DFT-PBEsol predicts that NaLiNb2O6 (R3, #146) has a directional harmonic mean hole mass ⟨1/mh*⟩⁻¹ of 2.544 m₀.

LAK predicts that NaAgO (I4/mmm, #139) has a theoretical energy band gap of 1.54 eV.

DFT-PBE predicts that CdCrO2 (P21/m, #11) has a net magnetization of 0.91 Bohr magnetons per atom.

PET-OMat-S (machine-learned potential) gives GeSi2N4 (Pm) (+0.5% biaxial strain in the (100) plane) a volume of 11.3 Å³/atom.

As measured, ZrTiO4 (alloy, Pbcn) at ambient pressure has a band gap of 3.65 eV (diffuse reflectance at room temperature). DFT-HSE06 predicts that ZrTiO4 (P-4m2) (at 6 GPa) has a theoretical lowest direct band-gap energy E_dir of 4.070 eV.

In the lab, Ga2AlN3 (alloy, P63mc) shows a band gap of 4.09 eV (film, photoluminescence peak). GLLB-SC predicts that Ga2AlN3 (Cmc21, #36) (-2.4% biaxial (001) strain at constant perpendicular cell length) has a theoretical energy band gap of 4.55 eV.

MACE-MPA-0 (machine-learned potential) predicts that YTi2NbO8 (I-4, #82) has an E_form of -3.13 eV atom⁻¹.

DFT-r2SCAN predicts that GeSiO4 (Fmmm, #69) has a length of lattice vector a of 5.388 Å, a unit-cell edge length b of 12.82 Å, a lattice parameter c of 13.41 Å, a theoretical density of 2.363 g/cc, a mean nearest-neighbor separation of 1.642 Å and a d_min(O–first shell) of 1.611 Å.

DFT-PBEsol gives LiBa3N (P63/mmc, #194) a volume of 38.3 Å³/atom.

DFT-r2SCAN predicts that chromium niobate (Cmcm, #63) has a largest local spin magnetic moment μ_spin of 2.854 Bohr magnetons.

HSE06@PBE predicts that CaFCl (P63/mmc) (+1.5% uniaxial strain along [1-100], other dimensions held) has a theoretical lowest direct band-gap energy E_dir of 7.119 eV.

DFT-PBEsol gives GaBP2 (P3m1, #156) (+2% biaxial (0001) strain at constant perpendicular cell length) (remark: without LO-TO splitting) a highest phonon wavenumber at q = 0 (without LO–TO splitting) of 695 1/cm.